DFT results

PET-OMAD-S (machine-learned potential) gives Heusler TiCu2In in Fm-3m a volume of 14.6 Å^3/atom. In experiments on TiCu2In (Fm-3m), the volume is 15.05 Å³/atom (diffraction).

DFT (LDA) gives AgLi in I4_1/amd a volume of 14.8 Å^3/atom. In the lab, AgLi (Pm-3m) shows a volume of 15.90 Å³/atom (diffraction).

DFT-PBEsol predicts that Ge2SiC in P-4m2 (-3% biaxial strain in the (001) plane) has a volume of 15.6 Å^3/atom.

DFT-PBEsol gives L21 TaRu2Ga a volume of 14.4 Å^3/atom.